## Au2TaZr5 (P-4m2, tetragonal)
r2SCAN meta-GGA results
remark: without LO-TO splitting
top zone-centre optical mode: 258 cm-1

## C2V2W (R-3m, rhombohedral)
DFT (PBEsol) results
remark: without LO-TO splitting
top zone-centre optical mode: 653 cm-1

## β-Co2As2O7 (C2/m)
HSE06 hybrid DFT results
remark: without LO-TO splitting
top zone-centre optical mode: 1022 cm-1

## Au3GeLa (Cm, monoclinic)
DFT (PBEsol) results
remark: without LO-TO splitting
top zone-centre optical mode: 220 cm-1

## C2SiTa2Zr (P63mc, hexagonal)
MACE-MPA-0 (machine-learned potential) results
remark: without LO-TO splitting
top zone-centre optical mode: 588 cm-1

## AlGa5In2P8 (P3m1, trigonal)
r2SCAN meta-GGA results
remark: without LO-TO splitting
top zone-centre optical mode: 454 cm-1

## Ag3BiO6Tl2 (C2/m, monoclinic), under biaxial strain of +1.6% in the (100) plane, other dimensions fixed
HSE06 hybrid DFT results
remark: without LO-TO splitting
top zone-centre optical mode: 520 cm-1

## AlAsSSi (P3m1, trigonal)
rev-vdW-DF2 results
remark: without LO-TO splitting
top zone-centre optical mode: 494 cm-1

## AgAuCl4 (C2/c, monoclinic)
DFT-LDA results
remark: without LO-TO splitting
top zone-centre optical mode: 336 cm-1

## AlAuIn2O6 (P-1, triclinic)
r2SCAN meta-GGA results
remark: without LO-TO splitting
top zone-centre optical mode: 696 cm-1

## AlNiPt2 (P4/mmm, tetragonal)
optPBE-vdW results
remark: without LO-TO splitting
top zone-centre optical mode: 257 cm-1

## Ga (R-3m, rhombohedral)
DFT (PBEsol) results
remark: without LO-TO splitting
top zone-centre optical mode: 278 cm-1
expt.: Ga (Cmce): highest zone-centre phonon = 246 cm⁻¹ (Raman scattering)

## Cl2CsNa (P4/nmm, tetragonal)
optPBE-vdW results
remark: without LO-TO splitting
top zone-centre optical mode: 234 cm-1

## LaLiMgPd2 (I-4m2, tetragonal), +1.6% [100] uniaxial strain
PET-OMAD-S (machine-learned potential) results
remark: without LO-TO splitting
top zone-centre optical mode: 418 cm-1

## Cl2FOP (P21/c, monoclinic), at p = 2 GPa
MACE-MPA-0+D3(BJ) (machine-learned potential) results
remark: without LO-TO splitting
top zone-centre optical mode: 1250 cm-1

## HfZrV2Ge2 (I4mm)
DFT (PBEsol) results
remark: without LO-TO splitting
top zone-centre optical mode: 293 cm-1

## c-AsB, +1.6% [110] uniaxial strain
r2SCAN meta-GGA results
remark: without LO-TO splitting
top zone-centre optical mode: 699 cm-1
expt.: unstrained AsB (zinc blende, F-43m): highest zone-centre phonon = 698 cm⁻¹ (single crystal, 294 K, Raman spectroscopy)

## TiFeMo (Imma)
PET-OMat-S (machine-learned potential) results
remark: without LO-TO splitting
top zone-centre optical mode: 351 cm-1

## AlLaPd2 (R-3m, rhombohedral)
DFT (PBEsol) results
remark: without LO-TO splitting
top zone-centre optical mode: 297 cm-1

## Pb2SSe (I-42d, tetragonal)
DFT (PBEsol) results
remark: without LO-TO splitting
top zone-centre optical mode: 189 cm-1

## FeB-type SiTi (Pnma, orthorhombic)
vdW-DF2 results
remark: without LO-TO splitting
top zone-centre optical mode: 416 cm-1

## AgAlMg2Te4 (I-42m, tetragonal)
DFT (PBEsol) results
remark: without LO-TO splitting
top zone-centre optical mode: 304 cm-1

## Zn3PI3 (Pm)
r2SCAN meta-GGA results
remark: without LO-TO splitting
top zone-centre optical mode: 380 cm-1

## Au3Ti (P4/mmm, tetragonal)
PET-OMat-S (machine-learned potential) results
remark: without LO-TO splitting
top zone-centre optical mode: 225 cm-1

## PtCl3I (C2/m), +1.2% biaxial strain in the (001) plane
rVV10 results
remark: without LO-TO splitting
top zone-centre optical mode: 305 cm-1

## PtS2SnTe2 (P2/m, monoclinic), -1.2% [100] uniaxial strain
optB88-vdW results
remark: without LO-TO splitting
top zone-centre optical mode: 288 cm-1

## CaCs2F6Na (Fm-3m, cubic), at p = 6 GPa
HSE12s results
remark: without LO-TO splitting
top zone-centre optical mode: 458 cm-1

## Cd4SeTe3 (Pm, monoclinic)
Stillinger-Weber (force field) results
remark: without LO-TO splitting
top zone-centre optical mode: 232 cm-1

## MgYIr2Ga2 (P-3m1)
PET-OMat-S (machine-learned potential) results
remark: without LO-TO splitting
top zone-centre optical mode: 273 cm-1

## FO4Rb3S (P-43m, cubic)
r2SCAN meta-GGA results
remark: without LO-TO splitting
top zone-centre optical mode: 1066 cm-1

## HfPt2SSe5 (P3m1, trigonal), lattice parameters set to TiPt2SSe5 values
r2SCAN+D3(BJ) results
remark: without LO-TO splitting
top zone-centre optical mode: 328 cm-1

## CdHg2Zn2Se5 (Imm2)
r2SCAN meta-GGA results
remark: without LO-TO splitting
top zone-centre optical mode: 212 cm-1